Computed values

| compound | symmetry | system | functional | remark | result | lab value |
|---|---|---|---|---|---|---|
| SnW3S3Se5 | P3m1, #156 | - | HSE06+D3(BJ) | doubtful: so small a gap may close between the k-points | computed band gap 0.05 eV | - |
| BaCaCdSb2 | Cmc21, #36 | uniaxial strain ε = +1% along [100] | r²SCAN | - | V/N 33.7 Å³/atom | - |
| SrMgPd2Si2 | P-3m1 | - | WC | - | computed band gap 0.00 eV | - |
| WCo2Zn | P4/mmm, #123 | biaxial ε∥ = -0.8%, (001) plane | PBEsol | - | V/N 12.0 Å³/atom | - |
| Ca3HfTiO7 | I4mm, #107 | under an applied pressure of 16 GPa | PBEsol | - | directionally averaged hole effective mass (harmonic mean) 1.284 m₀ | - |
| Co4ZnGa3 | R-3m, #166 | - | PET-OMat-S (machine-learned potential) | - | V/N 11.9 Å³/atom | - |
| PbGeAl2F10 | C2, #5 | - | MGGAC | - | computed band gap 5.34 eV | - |
| SbInF6 | R-3, #148 | - | HSE06+BSE | - | binding energy of the lowest zero-momentum exciton 0.870 eV; EX (lowest bright state) 3.810 eV; refractive index at λ = 589 nm from the Bethe–Salpeter equation 1.892 | - |
| CuAuSn | I4/mmm, #139 | - | HSE12s | - | DOS near EF (about ±0.2 eV) 0.248 states/eV per atom | - |
| B5P2As2Sb | R3m | - | PET-OMAD-S (machine-learned potential) | - | c44 89.99 GPa; Poisson's ratio (Hill) 0.200; Vickers hardness predicted by an empirical model 15.32 GPa; longitudinal sound velocity vl (polycrystalline) 7.559 km/s; vt (polycrystal) 4.627 km/s; Debye temperature from elastic constants 637.5 K | - |
| Al8P5Bi3 | Amm2, #38 | - | PBEsol | - | softest optical mode frequency at q = 0 (negative if unstable) 21.58 cm-1 | - |
| AgCu | R-3m, #166 | uniaxial [0001] strain of +1.5%, laterally clamped | LDA | - | computed band gap 0.00 eV | - |
| Cu2CoSn | R3m, #160 | under an applied pressure of 2.5 GPa | EV93 | - | DOS near EF (about ±0.2 eV) 0.822 states/eV per atom; spin polarisation of the electronic states near the Fermi level -61.19 %; largest on-site spin moment 1.465 μ_B | - |
| CaCoF5 | C2/m, #12 | biaxial ε∥ = -2%, (001) plane | MACE-MPA-0 (machine-learned potential) | - | energy relative to the unstrained structure 6.602 meV atom⁻¹; average in-plane stress (tensile positive) -3.564 GPa | - |
| Zn2AgGaSe4 | Amm2, #38 | - | MACE-MPA-0 (machine-learned potential) | - | softest optical mode frequency at q = 0 (negative if unstable) 22.87 cm-1 | - |
| CSe2 | Pna21 | - | GW (G₀W₀@HSE06) | - | computed minimum direct band gap 4.457 eV | - |
| Na2AgPS4 | I-4, #82 | - | HSE06 | - | computed minimum direct band gap 2.983 eV | - |
| CV2 | P-3m1, #164 | - | SevenNet-0 (machine-learned potential) | - | V/N 11.0 Å³/atom | CV2 (Pbcn): volume 10.99 Å³/atom (diffraction) |
| SrZrBiSbO8 | Cm, #8 | - | HSE06 | - | electron band mass 0.35 m₀ | - |
| VWTa2C4 | R-3m, #166 | - | SCAN | doubtful: it includes the strain energy of another functional's geometry | ΔEf -0.35 eV/atom | - |
| Pt7Pd | Fm-3m, #225 | - | GFN1-xTB (tight binding) | - | V/N 17.1 Å³/atom | - |
| VSb3Te8 | R-3m, #166 | - | vdW-DF2 | - | magnetization M 0.10 Bohr magnetons per atom | - |
| In5P3Sb2 | Imm2, #44 | - | vdW-DF2 | doubtful: it includes the strain energy of another functional's geometry | ΔEf -0.08 eV/atom | - |
| Hf2Ir | I4/mcm, #140 | - | PBEsol | - | V/N 19.3 Å³/atom | - |